Computed values

Within LDA, zinc-blende gallium antimonide is found to have a shear modulus (Hill average) of 32.69 GPa, a Young's modulus (Hill average) of 82.02 GPa, an elastic constant C11 of 86.53 GPa, an elastic constant C12 of 40.25 GPa, an elastic constant C44 of 41.20 GPa and a Poisson's ratio (Hill average) of 0.255. In the lab, GaSb (F-43m) shows a shear modulus of 34.2 GPa (isotropic average of measured elastic constants), a Young's modulus of 76 GPa (sphalerite), a C11 of 88.4 GPa (at 298 K, from ultrasonic wave velocities), a C12 of 40.4 GPa (cubic, 298 K), a C44 of 43.3 GPa (cubic, 298 K) and a Poisson's ratio of 0.3 (sphalerite).
Within PBEsol, GaAlAsSb [P3m1] is found to have a shear modulus (Hill average) of 31.26 GPa, a Young's modulus (Hill average) of 79.51 GPa, an elastic constant C11 of 100.3 GPa, an elastic constant C12 of 39.36 GPa, an elastic constant C13 of 28.79 GPa and an elastic constant C33 of 128.9 GPa.
Within PET-OMAD-S (machine-learned potential), TaTiW₂Si₄C₈ [Cm, monoclinic] is found to have a shear modulus (Hill average) of 82.79 GPa, a Young's modulus (Hill average) of 219.8 GPa, a Poisson's ratio (Hill average) of 0.327, a longitudinal speed of sound in a polycrystal of 6.715 km/s, a transverse speed of sound in a polycrystal of 3.402 km/s and an elastic Debye temperature of 500.4 K.
GePb₄C₄Sn [I4̄, tetragonal] was studied in PET-OMat-S (machine-learned potential), where its shear modulus (Hill average) equals 47.89 GPa, its Young's modulus (Hill average) equals 117.9 GPa, its elastic constant C11 equals 129.4 GPa, its elastic constant C12 equals 40.03 GPa, its elastic constant C13 equals 50.62 GPa and its elastic constant C33 equals 116.2 GPa.
Fe₂PtAgNi₄ [P4/mmm, tetragonal] was studied in PBEsol, where its shear modulus (Hill average) equals 91.19 GPa, its Young's modulus (Hill average) equals 238.7 GPa, its elastic constant C11 equals 290.1 GPa, its elastic constant C12 equals 157.3 GPa, its elastic constant C13 equals 173.9 GPa and its elastic constant C33 equals 279.6 GPa.
Within PET-OMat-S (machine-learned potential), Lu₄ScGa₅ [P4/mmm, tetragonal] is found to have a shear modulus (Hill average) of 21.61 GPa, a Young's modulus (Hill average) of 58.36 GPa, an elastic constant C11 of 71.20 GPa, an elastic constant C12 of 62.56 GPa, an elastic constant C13 of 62.29 GPa and an elastic constant C33 of 69.14 GPa.
Cd₂PtO₄ [Cmmm, orthorhombic] was studied in WC, where its shear modulus (Hill average) equals 47.23 GPa, its Young's modulus (Hill average) equals 125.9 GPa, its Poisson's ratio (Hill average) equals 0.333, its longitudinal speed of sound in a polycrystal equals 4.790 km/s and its transverse speed of sound in a polycrystal equals 2.398 km/s.
K2CdPb [Cmcm] was studied in SG4, where its shear modulus (Hill average) equals 7.82 GPa, its Young's modulus (Hill average) equals 19.62 GPa, its Poisson's ratio (Hill average) equals 0.253, its longitudinal speed of sound in a polycrystal equals 2.333 km/s, its transverse speed of sound in a polycrystal equals 1.341 km/s and its elastic Debye temperature equals 131.9 K.
Within PET-OMat-S (machine-learned potential), Ti₇Ga₂O₆ [C2/m, monoclinic] is found to have a shear modulus (Hill average) of 84.09 GPa, a Young's modulus (Hill average) of 214.6 GPa, a Poisson's ratio (Hill average) of 0.276, a longitudinal speed of sound in a polycrystal of 7.212 km/s, a transverse speed of sound in a polycrystal of 4.010 km/s and an elastic Debye temperature of 579.5 K.
ZrSi5Ge6 [C222] was studied in PET-OMat-S (machine-learned potential), where its shear modulus (Hill average) equals 24.48 GPa, its Young's modulus (Hill average) equals 65.21 GPa, its Poisson's ratio (Hill average) equals 0.332, its longitudinal speed of sound in a polycrystal equals 4.960 km/s, its transverse speed of sound in a polycrystal equals 2.488 km/s and its elastic Debye temperature equals 290.7 K.
AgZr₃C₂ [P6₃/mmc, hexagonal] was studied in PET-OMat-S (machine-learned potential), where its shear modulus (Hill average) equals 64.21 GPa, its Young's modulus (Hill average) equals 165.4 GPa, its elastic constant C11 equals 261.1 GPa, its elastic constant C12 equals 83.19 GPa, its elastic constant C13 equals 75.34 GPa and its elastic constant C33 equals 192.9 GPa.
Pd8CuAg [P4/m] was studied in EAM (force field), where its shear modulus (Hill average) equals 46.96 GPa, its Young's modulus (Hill average) equals 129.6 GPa, its elastic constant C11 equals 229.4 GPa, its elastic constant C12 equals 146.9 GPa, its elastic constant C13 equals 163.1 GPa and its elastic constant C33 equals 215.6 GPa.